First-principles data

2H-SnS2 / PBE+D3(BJ) / bulk elastic modulus 36 GPa; vs experiment: bulk modulus 27.9 GPa
Mo2 Si6 V1 (space group Fmmm), +3% (100) biaxial strain / MACE-MPA-0 (machine-learned potential) / ΔE vs. the undeformed cell 37.93 meV atom⁻¹ / average in-plane normal stress (+ tensile, − compressive) 14.29 GPa
C4 Mg1 Os2 Zr1 (space group P4mm), -1% (110) biaxial strain / DFT (PBE) / ε⊥ (normal to the (110) plane) 1.209 %
Ba3 Nb2 O9 Pb1 (space group P6_3/mmc), +0.5% (0001) biaxial strain / DFT (PBEsol) / unit cell dimension a 5.995 Å / lattice parameter c 16.04 Å / density 6.312 g/cm^3 / nearest-neighbor distance averaged over all atoms 2.154 Å / distance from oxygen to the closest atom in its first coordination shell 1.878 Å / longest O bond length in the first coordination shell 2.152 Å
Al2 As1 P1 (space group R-3m) / GFN1-xTB (tight binding) / V/N 17 Å³ per atom
C1 Si7 (space group Cm), -0.75% (001) biaxial strain / DFT (PBEsol) / longest C bond length in the first coordination shell 2.070 Å / ε⊥ (normal to the (001) plane) 0.532 %
Ag1 Al1 Zn2 (space group F-43m), cell parameters taken from Li2AgAl / rev-vdW-DF2 / density of electronic states g(E) within roughly 0.2 eV on either side of the Fermi level 0.372 states/eV per atom / average Fermi velocity 12.38 10⁵ m/s
InGaN2 (space group Cm), -1.5% uniaxial strain along [010] / DFT (PBEsol) / ΔE vs. the undeformed cell 1.948 meV atom⁻¹ / longitudinal stress in uniaxial tension (+) or compression (−) -3.090 GPa
HfZr2TiO8 (space group C222), +4.5% shear strain between [010] and [100] / DFT (PBEsol) / minimum optical phonon frequency ω_min at the Γ point (imaginary modes negative) 90.24 1/cm / average ε∞ 4.878 / direction-averaged n(0) 2.208
B4 N3 P1 (space group P3m1) / r2SCAN meta-GGA / V/N 7 Å³ per atom
Mg1 O2 Zn1 (space group Cmmm), -0.8% (001) biaxial strain / PBE+D3 / V/N 13 Å³ per atom
As1 Eu1 I1 Sr1 (space group R3m) / r2SCAN meta-GGA / largest on-site spin moment 6.555 μ_B
cubic perovskite PbZrO3 / DFT (PBEsol) / V/N 14 Å³ per atom; vs experiment: PbZrO3 (Pbam): volume 14.25 Å³/atom (300 K, diffraction)
Al2 Ni1 Pt1 (space group Pmn2_1), uniaxial [010] strain of -1.5% / PET-MAD-S 1.6 (machine-learned potential) / V/N 14 Å³ per atom
Cd2 Cr1 Mo1 O8 (space group I-4m2) / DFT (PBE) (remark: doubtful) / computed energy band gap 2.6 eV
Co1 Mn6 Pt5 (space group Pmmm) / PET-OMat-S (machine-learned potential) / G_VRH 51.21 GPa / VRH-averaged elastic modulus E 135.4 GPa
Al4 Cu2 Ni3 Pt1 (space group P3m1) / PW91 / V/N 14 Å³ per atom
Al2 As1 Ga2 P3 (space group Amm2), +1.8% shear, axes [001] and [010] / DFT (PBEsol) / directionally averaged hole effective mass (harmonic mean) 0.244 mₑ / ΔE vs. the undeformed cell 1.276 meV atom⁻¹ / τ 1.085 GPa
Ba1 Bi2 Cr2 O1 (space group P4/mmm) / LAK / density of electronic states g(E) within roughly 0.2 eV on either side of the Fermi level 0.247 states/eV per atom / spin polarization near the Fermi level 89.72 % / largest on-site spin moment 3.385 μ_B
Al1 As1 B1 N1 (space group P-6m2), cell parameters taken from GaBNAs / PBE0@PBE / computed energy band gap 1.6 eV
Co2 Ni1 Ru2 Si10 (space group R3m), +2% (0001) biaxial strain / CHGNet 0.3.0 (machine-learned potential) / V/N 14 Å³ per atom
O6 Pb2 Ti1 Zr1 (space group P4mm) / DFT (PBEsol) / density 7.965 g/cm^3 / nearest-neighbor distance averaged over all atoms 2.035 Å / unit cell dimension a 5.629 Å / lattice parameter c 4.274 Å / minimum Pb–neighbor distance d_min 2.515 Å
Si2CGe (space group P3m1), +2.4% uniaxial strain along [11-20], other dimensions held / DFT (PBEsol) (remark: doubtful) / ΔE vs. the undeformed cell 4.004 meV atom⁻¹
Cl2 Mg1, nanosheet / DFT-LDA / E_vac − E_VBM 8.3 eV
In5 Pb3 (space group C222) / r2SCAN meta-GGA / density of electronic states g(E) within roughly 0.2 eV on either side of the Fermi level 0.477 states/eV per atom
Al3 Fe1 (space group Pm-3m), -3.6% (110) biaxial strain / PET-OMAD-S (machine-learned potential) / ΔE vs. the undeformed cell 28.07 meV atom⁻¹ / average in-plane normal stress (+ tensile, − compressive) -9.672 GPa
Hg2 Pb2 Se1 Te3 (space group Cm), uniaxial [010] strain of +1.2% / DFT (PBE) / V/N 36 Å³ per atom
alpha-SnS (space group Pnma) / optB88-vdW / V/N 26 Å³ per atom; vs experiment: volume 24.54 Å³/atom (diffraction)
HfZr3C2N2 (space group Cm), -1.5% biaxial strain in the (100) plane / PET-MAD-S 1.6 (machine-learned potential) / ΔE vs. the undeformed cell 8.210 meV atom⁻¹ / average in-plane normal stress (+ tensile, − compressive) -7.144 GPa
Hf1 O4 Sn1 (space group Cmmm) / DFT (PBEsol) / minimum optical phonon frequency ω_min at the Γ point (imaginary modes negative) 119.2 1/cm
graphite (C) (space group P6_3/mmc) / DFT-LDA / V/N 8 Å³ per atom; vs experiment: volume 8.82 Å³/atom (diffraction)
CuPt7 (space group Fm-3m), -1% uniaxial strain along [110] / EAM (force field) / V/N 14 Å³ per atom; vs experiment: unstrained CuPt7 (Fm-3m): volume 14.77 Å³/atom (diffraction)